{"formula": "CoNi2Al3 intermetallic", "sg": "P-3m1", "case": "point defect Ga_Al (next to 2 Co and 6 Ni), 1 in 18", "xc": "PBEsol", "density of states N(E) averaged over approximately E_F ± 0.4 eV [states/eV per atom]": 0.584, "electron spin polarization in an energy window around E_F [%]": -1.84, "maximum local spin moment [Bohr magnetons]": 0.070}
{"formula": "manganese nickel zinc telluride (MnNiZn2Te4)", "sg": "Pmm2", "case": "point defect P_Te (next to 2 Mn and 2 Zn), under +2% of biaxial strain in the (001) plane ({001} on the underlying tetragonal axes), 25% P", "xc": "PBE", "a-axis length [Å]": 4.404, "b lattice parameter [Å]": 8.758, "lattice parameter c [Å]": 5.285, "mean dopant–neighbour distance over the 4 closest atoms [Å]": 2.362, "relative variation of the volume per atom [%]": -11.19}
{"formula": "Sc2O3 (scandia)", "sg": "R3m", "case": "(11-20) facet, 10.2 Å film", "xc": "HSE06", "ionization potential [eV]": 6.17}
{"formula": "Pt4SSe7", "case": "2D form", "xc": "PBE", "a-axis length [Å]": 6.452, "b lattice parameter [Å]": 7.450, "vertical distance between the top and bottom atoms [Å]": 2.655}
{"formula": "CaCl2 (calcium chloride)", "sg": "Fm-3m", "case": "(111) facet, 7.6 Å film", "xc": "PW91", "remark": "doubtful: it includes the strain energy of another functional's geometry", "specific surface energy [J/m2]": 0.14}
{"formula": "BaSrHfZrO6", "sg": "I-4", "case": "(100) surface, 8.8 Å film", "xc": "PBE", "mean distance to the closest neighbouring atom [Å]": 2.138, "slab thickness between the outermost nuclei [Å]": 7.899, "shortest interatomic contact [Å]": 1.931}
{"formula": "cubic calcium tin oxide", "xc": "PBE", "a-axis length [Å]": 4.064, "experiment": "a = 3.945 Å (diffraction)"}
{"formula": "lonsdaleite (carbon)", "sg": "P63/mmc", "case": "(0001) facet, 12.5 Å film, hydrogen-capped", "xc": "HSE06@PBE", "electron affinity [eV]": 0.68}
{"formula": "hafnium titanium nitride (Hf3TiN4)", "sg": "Pm-3m", "xc": "PBEsol", "mass per unit volume [g/cm3]": 12.09, "mean distance to the closest neighbouring atom [Å]": 2.222, "a-axis length [Å]": 4.444, "mean separation ⟨d⟩ between hafnium and its 6 closest neighbors [Å]": 2.222, "mean separation ⟨d⟩ between titanium and its 6 closest neighbors [Å]": 2.222}
{"formula": "Co3NiSi8", "sg": "Pm-3m", "case": "Fe substituting for Co, 1 in 6", "xc": "PBEsol", "a-axis length [Å]": 5.326, "mean dopant–neighbour distance over the 8 closest atoms [Å]": 2.293, "relative variation of the volume per atom [%]": 0.204}
{"formula": "O4SiSn", "sg": "Pmn21", "case": "(100) facet, 9.0 Å film", "xc": "PBE", "specific surface energy [J/m2]": 1.08}
{"formula": "indium gallium aluminum arsenide (In4GaAlAs6)", "sg": "P3m1", "case": "point defect Si_In (site 3 of 4), 1 in 12", "xc": "PET-OMat-S (machine-learned potential)", "energy of substitution [eV]": 0.61}
{"formula": "monoclinic BaBiO3", "sg": "C2/m", "case": "N substituting for O (3-fold site), 16.7% N", "xc": "PBE+D3", "density of states N(E) averaged over approximately E_F ± 0.4 eV [states/eV per atom]": 0.152}
{"formula": "titanium tungsten oxide (TiWO5)", "sg": "Pmn21", "xc": "WC", "density of states N(E) averaged over approximately E_F ± 0.4 eV [states/eV per atom]": 0.003}
{"formula": "Ca2SeTe", "sg": "P4/mmm", "xc": "PET-MAD-S 1.6 (machine-learned potential)", "elastic-constant Debye temperature T_D [K]": 293.3}
{"formula": "BN (boron nitride)", "sg": "P-6m2", "xc": "rev-vdW-DF2", "a-axis length [Å]": 2.511, "lattice parameter c [Å]": 6.478, "experiment": "a = 2.504, c = 6.661 Å (α, hexagonal)"}
{"formula": "LiI (lithium iodide)", "sg": "P63mc", "case": "neutral point defect V_I, under -1.2% of biaxial strain in the (0001) plane, 36-atom cell", "xc": "HSE06", "calculated largest eigenvalue gap in the neighborhood of the Fermi level [eV]": 3.082, "calculated energy gap between occupied and unoccupied states [eV]": 1.132, "net magnetic moment of the simulation cell (spin only) [Bohr magnetons]": 1, "maximum local spin moment [Bohr magnetons]": 0.023, "experiment": "LiI (P63mc): optical gap 6.12 eV (film, exciton spectrum)"}
{"formula": "cinnabar-type cadmium telluride", "case": "(10-10) facet, 9.1 Å film", "xc": "r2SCAN", "electron affinity [eV]": 4.29, "experiment": "CdTe (zinc blende, F-43m): electron affinity 4.3 eV"}
{"formula": "Cu3Zn intermetallic", "sg": "R-3m", "case": "(11-20) facet, 7.6 Å film", "xc": "LDA", "calculated bandgap energy [eV]": 0.00}
{"formula": "rock-salt SrTe", "sg": "Fm-3m", "case": "(110) surface, 18.7 Å film", "xc": "PBEsol", "electron affinity [eV]": 2.79, "experiment": "SrTe (Fm-3m): electron affinity 2.4 eV (temperature dependence of conductivity and thermionic emission)"}
{"formula": "WMoN2", "sg": "I4mm", "case": "(110) surface, 8.0 Å film", "xc": "PBE", "density of states N(E) averaged over approximately E_F ± 0.2 eV [states/eV per atom]": 0.423}
{"formula": "cobalt nickel aluminum silicide (CoNi4Al2Si3)", "sg": "Amm2", "case": "point defect Ag_Ni (next to 2 Al, 6 Ni and 6 Si), 25% Ag", "xc": "r2SCAN", "density of states N(E) averaged over approximately E_F ± 0.4 eV [states/eV per atom]": 0.435}
{"formula": "Ge3N8Si3", "sg": "P-6", "case": "neutral point defect V_N (next to 3 Si), 28-atom cell, from the pure elements", "xc": "LDA", "remark": "doubtful: it includes the strain energy of another functional's geometry", "formation enthalpy [eV]": 6.03}
{"formula": "Ga2AlAs2Sb", "sg": "I-4m2", "case": "(100) surface, 6.3 Å film", "xc": "PBEsol", "remark": "doubtful: it includes the strain energy of another functional's geometry", "specific surface energy [J/m2]": 0.70}